We ran r2SCAN on a neutral Ru-on-Ti antisite defect in cubic K2TiRuO6 in Fm-3m, cubic (supercell size: 40 atoms) and found that its density of states within about 0.4 eV of the Fermi level is 0.485 states/eV per atom. We ran r2SCAN on orthorhombic Sb2GeO5 in Cmc2_1, orthorhombic and found that its calculated band gap is 2.79 eV. When a neutral vacant Rh site in monoclinic Rh2CuAl8 in C2/m, monoclinic (relative to the pure elements, supercell of 33 atoms) is calculated with PET-OMAD-S (machine-learned potential), the defect formation energy is 4.00 eV. We ran PBEsol on Hf3TiN in Pm-3m and found that its density of states within about 0.4 eV of the Fermi level is 0.896 states/eV per atom, its shear modulus (Hill average) is 94.48 GPa, its Young's modulus (Hill average) is 237.0 GPa, its elastic constant C11 is 277.8 GPa, its elastic constant C12 is 102.2 GPa and its elastic constant C44 is 99.20 GPa. We ran PBEsol on monoclinic Hf3Zr4TiN8 in Cm, monoclinic and found that its density of states within about 0.4 eV of the Fermi level is 0.331 states/eV per atom. When Ga at the Ir position in cubic Nb3Ir in Pm-3n, cubic (site fraction 1/8) is calculated with r²SCAN+SOC, the density of states within about 0.4 eV of the Fermi level is 0.710 states/eV per atom. We ran PBEsol on the (1 0 0) facet of orthorhombic In2PAs in Pca2_1, orthorhombic (10.9 Å thick layer) and found that its surface energy is 0.53 J/m². When SrAcO2I in I4mm is calculated with r2SCAN, the elastic constant C44 is 7.08 GPa, the Poisson's ratio (Hill average) is 0.289, the longitudinal speed of sound in a polycrystal is 3.107 km/s, the transverse speed of sound in a polycrystal is 1.694 km/s and the elastic Debye temperature is 190.3 K. When Cu at the Pd position (site 1 of 3) in tetragonal Sr2Pd4ZnP3 in P-4m2, tetragonal (site fraction 1/16) is calculated with r2SCAN, the substitution energy is 0.56 eV. When the (110) surface of Mg5Au4Ge in P4/mmm (9.2 Å film) is calculated with HSE06, the calculated band gap is 0.00 eV. When MgZn3Ge2Si2O12 in P1 is calculated with rigid-ion Morse (force field), the transverse speed of sound in a polycrystal is 2.951 km/s and the elastic Debye temperature is 428.7 K. We ran r2SCAN on the (1 1 0) facet of tetragonal MgTaIr2 in P4/mmm, tetragonal (8.5 Å thick layer) and found that its mean distance to the nearest neighbour is 2.661 Å, its distance between the film's outermost nuclei is 6.948 Å and its shortest distance between two atoms is 2.553 Å. We ran HSE06 on In at the Zn position in tetragonal MgTiZn2 in P4/mmm, tetragonal (site fraction 1/16) and found that its substitution energy is 0.17 eV. We ran r2SCAN on the (11-20) facet of trigonal CrTiHfN3 in P3m1, trigonal (6.1 Å thick layer) (remark: not the ground state) and found that its work function is 3.51 eV. We ran rev-vdW-DF2 on tetragonal Zr2Rh2Au in P4/mbm, tetragonal and found that its density of states within about 0.2 eV of the Fermi level is 0.702 states/eV per atom. We ran r2SCAN on the (010) surface of ZrRuIn in Cmcm (11.8 Å film) and found that its work function is 3.92 eV. We ran PBEsol on monoclinic Ba2C2Br in C2/c, monoclinic and found that its energy of formation is -0.74 eV per atom. We ran PBEsol on the (11-20) facet of trigonal Ce2O2S in P-3m1, trigonal (5.9 Å thick layer) and found that its net moment is 0.32 μB per atom. When Cs2Rh2NiS4 in Fmmm is calculated with HSE03, the net moment is 0.22 μB per atom. When triclinic Rb2InBiBr5Cl in P1, triclinic is calculated with PBEsol, the hole mass (harmonic mean over directions) is 0.203 m_e and the energy of mixing from Rb2InBiCl6 and Rb2InBiBr6 in the R3 structure is 0.318 meV/atom. We ran PBEsol on Mg at the Ti position in ramsdellite titanium dioxide (site fraction 1/8) and found that its net spin moment of the cell is 2 μB and its largest spin moment on one atom is 0.486 μB. We ran HSE06 on tetragonal CoPt3 in I4/mmm, tetragonal and found that its net moment is 0.87 μB per atom. In the lab, Co0.25Pt0.75 (Pm-3m) shows a saturation moment per atom of 0.7 μB. We ran HSE06 on the (1 1 0) facet of cubic LiScPdSn in F-43m, cubic (11.4 Å thick layer) (remark: doubtful) and found that its work function is 2.83 eV. When the (001) surface of scheelite-type CaMoO4 in I41/a (5.7 Å film) is calculated with PBEsol, the ionization potential is 7.36 eV.